Calculated properties

We ran HSE06 on RbGeF2Cl (space group P21/m) and found that its computed VBM–CBM gap is 4.82 eV.

We ran LDA on the (10-10) face of Zn6S5Se (space group P31m) (17.2 Å thick) and found that its computed VBM–CBM gap is 1.98 eV.

When InGe (space group P4/mmm) is calculated with rSCAN, the computed VBM–CBM gap is 0.00 eV.

When the (100) face of LaIr2GeP (space group P4/nmm) (6.2 Å thick) is calculated with r2SCAN+SOC, the computed VBM–CBM gap is 0.00 eV.

We ran HISS+SOC on the (100) face of AlSb (space group P42/mnm) (15.0 Å thick) and found that its computed VBM–CBM gap is 0.88 eV. Experimentally, bulk AlSb (F-43m) has a band gap of 1.6 eV.

When the (010) face of Sc6O5 (space group C2/m) (4.7 Å thick) is calculated with mTASK, the computed VBM–CBM gap is 0.00 eV.

We ran HSE12 on the (11-20) face of NiAg2Al5 (space group R3m) (4.3 Å thick) and found that its computed VBM–CBM gap is 0.00 eV.

When the (100) face of CaRhSi (space group P4/nmm) (14.3 Å thick) is calculated with TM, the computed VBM–CBM gap is 0.00 eV.

When IrSbTe (space group Pca21) is calculated with LDA, the computed VBM–CBM gap is 0.59 eV.

We ran r2SCAN on FeAl (space group Imma) and found that its computed VBM–CBM gap is 0.00 eV. Measurements on FeAl (Pm-3m) find a band gap of 0 eV (metallic, no gap).

We ran HSE06 on the (001) face of Ta2WC3 (space group I4/mmm) (19.8 Å thick) and found that its computed VBM–CBM gap is 0.00 eV.

When the (001) face of ZrTiGe (space group I4/mmm) (14.8 Å thick) is calculated with HISS, the computed VBM–CBM gap is 0.00 eV.

We ran r2SCAN+rVV10 on Y2Au2Sn (space group P42/mnm) and found that its computed VBM–CBM gap is 0.00 eV.

We ran PBEsol on PtAgO2 (space group C2/m) (remark: doubtful: the gap is so narrow that the bands may be crossed or inverted) and found that its computed VBM–CBM gap is 0.03 eV.

We ran MS1 on BeHgZnTe3 (space group Imm2) and found that its computed VBM–CBM gap is 0.97 eV.

We ran LDA on the (010) face of FePt3Ni4 (space group Immm) (3.7 Å thick) and found that its computed VBM–CBM gap is 0.00 eV.

When the (110) surface of YWC2 (space group Pnma) (5.8 Å film) is calculated with WC, the computed VBM–CBM gap is 0.00 eV.

We ran r2SCAN on the (11-20) face of Sc4C2SbTe (space group P-6m2) (5.2 Å thick) and found that its computed VBM–CBM gap is 0.00 eV.

When Ta3NbCr3 (space group P-6m2) is calculated with HISS, the computed VBM–CBM gap is 0.00 eV.

We ran HSEsol on the (101) face of Ti3Ru2 (space group P4/mmm) (6.0 Å thick) and found that its computed VBM–CBM gap is 0.00 eV.

When the (010) face of V3Al (space group Cmmm) (8.5 Å thick) is calculated with rMS-RPBEl, the computed VBM–CBM gap is 0.00 eV. In experiments on bulk V3Al (phase not stated), the band gap is 0 eV (a metal, no gap).

When MnPt4CoNi3 (space group Imm2) is calculated with r2SCAN, the computed VBM–CBM gap is 0.00 eV.

When the (110) surface of Ta5Pd (space group P4/mmm) (7.0 Å film) is calculated with HISS, the computed VBM–CBM gap is 0.00 eV.

We ran LDA on the (100) face of Nb2Si (space group I4/mcm) (12.3 Å thick) and found that its computed VBM–CBM gap is 0.00 eV.